We ran r²SCAN+rVV10 on monoclinic B₂S₂O₉ (C2) and found that its rms displacement along one axis at 298 K (B) is 0.080 Å, its rms displacement along one axis at 298 K (S) is 0.074 Å and its rms displacement along one axis at 298 K (O) is 0.093 Å.

When CaPd5Au2 (I4/mmm) is calculated with r²SCAN, the quadrupole coupling size (Au) is 299 MHz and the highest NQR line (Au) is 150 MHz.

We ran HSE on tetragonal Ca₅P₃ (I4/mcm) and found that its calculated band gap is 0.94 eV.

We ran r²SCAN with HSE06 band edges on the point defect Fe_Mg in clinopyroxene MgGeO₃ (Wyckoff 4e, fractional coordinates (0, 0.09, 0.25), defect formation energy minimized over allowed chemical potentials) and found that its formation energy with Fermi level at valence band top (charge 0) is 0.42 eV.

When rhombohedral Pt₆PdCa₃B₂ (R3̄m) is calculated with r²SCAN, the field gradient Vzz (B) is -0.30 ×10²¹ V/m², the quadrupole coupling size (B) is 0.295 MHz and the highest NQR line (B) is 0.147 MHz.

When half-Heusler NiDySb is calculated with revTPSS, the volume is 20.4 Å³/atom. Experiment gives it a volume of 20.92 Å³/atom (diffraction).

We ran HSE06+SOC on Ge/Si0.875Sn0.125 on Ge(001) (remark: the electron barrier from the first layer into the second missed its lab check) and found that its hole barrier from the first layer into the second is 0.464 eV and its calculated second layer's gap is 0.733 eV.

When monoclinic Ni₄MnSi (C2/m) is calculated with r²SCAN+SOC, the magnetic anisotropy constant is 0.52 MJ/m³ and the magnetic anisotropy energy is 0.21 meV per magnetic atom.

When monoclinic Y₄CTe₂ (C2/m) is calculated with r²SCAN+rVV10, the resistivity times mean free path along worst axis is 103 ×10⁻¹⁶ Ω m².

When monoclinic IrTl₂Na₂O₆ (C2/m) is calculated with r²SCAN, the Curie temperature is 235 K and the magnon bandwidth is 368 meV.

We ran r²SCAN on Ca4HgCdPb2 (R-3m) and found that its field gradient Vzz (Hg) is 0.33 ×10²¹ V/m², its field gradient's asymmetry (Hg) is 0.00, its quadrupole coupling size (Hg) is 3.11 MHz and its highest NQR line (Hg) is 1.56 MHz.

When amorphous Sb₂₄S₇₆ is calculated with r²SCAN, the static dielectric constant is 9.750.

We ran HSE on triclinic NiCu₂Br₈ (P1̄) and found that its sizes of the largest moments within atomic spheres (Ni) is 1.63 μB, its sizes of the largest moments within atomic spheres (Cu) is 0.54 μB and its sizes of the largest moments within atomic spheres (Br) is 0.14 μB.

We ran HSE06+SOC on holes in monoclinic V₂MgO₆ (C2/c) and found that its Seebeck coefficient at 600 K (doping 1e+18 per cm³) is 772 μV/K, its Seebeck coefficient at 600 K (doping 1e+19 per cm³) is 574 μV/K, its Seebeck coefficient at 600 K (doping 1e+20 per cm³) is 376 μV/K and its Seebeck coefficient at 600 K (doping 1e+21 per cm³) is 188 μV/K.

When hexagonal Co₂SbTe (P6̄m2) is calculated with r²SCAN+SOC, the magnetic anisotropy constant is 0.40 MJ/m³, the magnetic anisotropy energy is 0.090 meV per magnetic atom, the magnetic anisotropy field is 2.3 T, the magnetic hardness parameter is 1.64 and the bound on the energy product is 37 kJ/m³.

We ran r²SCAN on tetragonal AuPd₄Mg₅ (P4/mmm) and found that its field gradient Vzz (Au) is 2.25 ×10²¹ V/m², its field gradient's asymmetry (Au) is 0.00, its quadrupole coupling size (Au) is 29.7 MHz and its highest NQR line (Au) is 14.8 MHz.

When the point defect V_S in orthorhombic PdBaS₂ (Cmcm) is calculated with DD-RSH-CAM (remark: further charges may be stable), the transition level above valence band (+2/+1) is 0.35 eV, the transition level below conduction band (+2/+1) is 1.60 eV, the transition level above valence band (+1/0) is 1.26 eV and the transition level below conduction band (+1/0) is 0.69 eV.

We ran r²SCAN with HSE06 band edges on the point defect Al_Hf in orthorhombic SnHfO₄ (Cmmm) (optimal growth conditions for forming the defect) (remark: further charges may be stable) and found that its formation energy with Fermi level in mid gap is 1.13 eV.

We ran r²SCAN+rVV10 on Cu₃VS₄(110) grown on TcP₃(100) and found that its work of separation is 0.80 J/m² and its interface dipole is 1.12 eV.

When a Ge(110)/AlP(110) heterostructure is calculated with HSE (remark: this method missed its lab check), the conduction offset (film less substrate) is 0.18 eV.

We ran r²SCAN with HSE06 band edges on the point defect O_F in perovskite MgKF₃ (optimal growth conditions for forming the defect) and found that its formation energy with Fermi level at valence band top (charge +1) is -0.01 eV.

We ran r²SCAN on orthorhombic PtRh₅Zr₂ (Pbam) and found that its field gradient Vzz (Pt) is -9.45 ×10²¹ V/m² and its field gradient's asymmetry (Pt) is 0.12.

We ran r²SCAN+U on orthorhombic InAuEu (Pnma) and found that its Curie Weiss temperature is 23 K.

We ran HSE on PbDyCuSe3 (Pnma) (remark: 4f levels left out) and found that its calculated band gap with spin-orbit coupling is 1.68 eV and its calculated least direct gap with spin-orbit coupling is 1.88 eV.

When cubic IrAs₃ (Im3̄) (300 K) is calculated with r²SCAN, the median free path (heat carriers) is 190 nm, the median speed (heat carriers) is 3.0 km/s and the median lifetime (heat carriers) is 57 ps.

When orthorhombic Pt₃CaO₆ (Cmmm) is calculated with r²SCAN, the electron polaron mass is 2.7 m_e.

We ran r²SCAN+rVV10 with HSE06 band edges on the point defect Gd_Hg in orthorhombic AlHg₂CuTe₄ (Pmn2₁) (remark: 4f levels left out) and found that its transition level above valence band (+1/-1) is 0.76 eV and its transition level below conduction band (+1/-1) is 0.26 eV.

We ran r²SCAN on the 197Au Mössbauer spectrum of SrAu2Si2 (I4/mmm) and found that its quadrupole splitting (Au) is 0.44 mm/s, its field gradient Vzz (Au) is 4.15 ×10²¹ V/m² and its field gradient's asymmetry (Au) is 0.00.

When Ag2Be2F7 (C2/m) is calculated with r²SCAN shifted to the HSE06 gap, the direct absorption at 589 nm is 3.3 per μm.

When Sr2SnMoO6 (P21/c) is calculated with r²SCAN, the magnetisation is 0.18 T.

We ran r²SCAN on 193Ir Mössbauer spectroscopy of tetragonal PdIrLa₂C (P4/mmm) and found that its quadrupole splitting (Ir) is -12.12 mm/s, its field gradient Vzz (Ir) is -78.6 ×10²¹ V/m² and its field gradient's asymmetry (Ir) is 0.00.

When Au3PoO6 (C2/m) is calculated with r²SCAN shifted to the HSE06 gap, the refractive index at 589 nm is 1.40.